DFT results

crystal, symmetry, case, functional, remark, result, expt.
ReMoS2Te2, #44, "neutral V_Te center (next to 2 Mo and 1 Re), 24-atom cell, from the pure elements", GGA-PBE, -, E_f 1.72 eV, -
ordered Ge1.5Si1.5N4, #146, "Bi_Si center, 1 in 6", PBE0, -, theoretical max. energy gap near EF 1.522 eV; theoretical energy separation between the highest filled and lowest empty states 0.000 eV, -
Rb3Cs3Cl3IBr2 (010), #35, 8.7 Å film, GGA-PBE, -, ionization potential 4.69 eV, -
BiSbTe3, #160, "sheet, 1 layer", DFT-LDA, doubtful, ionization potential 5.32 eV, -
AlBN2 (11-20), #156, 4.3 Å film, GGA-PBE, -, ionization potential 5.00 eV, -
NbZr2Hf2N5, #160, "O_N center (next to 3 Hf and 3 Nb), 1 in 20", GGA-PBEsol, -, mean density of states in a window of roughly ±0.4 eV centred on EF 0.317 states/eV per atom, -
Al3Th, #194, -, r²SCAN, -, bulk modulus 89 GPa, -
Sn2Li7, #65, "neutral V_Sn center (next to 14 Li), 36-atom cell", GGA-PBEsol, -, mean radial displacement of the defect's first coordination shell (positive outward) 0.088 angstrom; greatest distance moved by any host atom 0.346 angstrom, -
NiPtGeSi (010), #26, 11.8 Å film, GGA-PBEsol, -, work function φ 4.74 eV, -
AgLiF2 (11-20), #194, 4.4 Å film, GGA-PBEsol, -, EA 4.18 eV, -
SnSb2Te4, #166, "sheet, 1 layer", rVV10, -, EA 4.39 eV, -
MoW2S6, #8, "sheet, 2 layers", PBE+D3(BJ), doubtful, EA 3.97 eV, -
W2ZnMgO8, #3, "Cl_O center (site 2 of 4), 1 in 16", GGA-PBE, -, ΔE_sub 3.72 eV, -
Hf2SiGeTe8, #8, -, PBE+D3(BJ), -, cell volume per atom 27.6 Å^3/atom, -
chalcopyrite silver indium sulfide (110), -, 4.1 Å film, GGA-PBEsol, -, EA 4.06 eV, -
NiAs-type chromium antimonide, #194, -, DFT-LDA, -, near-EF spin polarization 22.44 %; largest local magnetic moment (spin contribution) 2.270 μ_B, "ordered moment 2.7 μB (hexagonal, for Cr, neutron diffraction)"
body-centered cubic molybdenum (110), -, 13.4 Å film, GGA-PBE, -, work function φ 4.52 eV, work function 4.95 eV ((110) face)
AlIn2Sb2As (100), #44, 4.4 Å film, GGA-PBEsol, -, ionization potential 5.01 eV, -
Li2PtF6, P42/mnm, "(001) surface, 9.2 Å film", HSE06@PBE, -, EA 3.84 eV, -
α-germanium monosulfide, -, -, HSE06@PBE, -, theoretical minimum direct band gap 1.770 eV, "smallest direct gap 1.6 eV (single crystal, room-temperature absorption)"
Pt2Ti2GeSi, #160, -, PW91, -, theoretical band gap 0.91 eV, -
NaCl-type aluminum arsenide (001), -, 10.6 Å film, PBE+D3(BJ), doubtful: it includes the strain energy of another functional's geometry, surface energy σ 0.67 J/m², -
AlSc2N3, #15, -, GGA-PBEsol, doubtful, me* 0.29 mₑ, -
In2Ga2AsSc3N8, Pm, -, GGA-PBEsol, -, cell volume per atom 13.6 Å^3/atom, -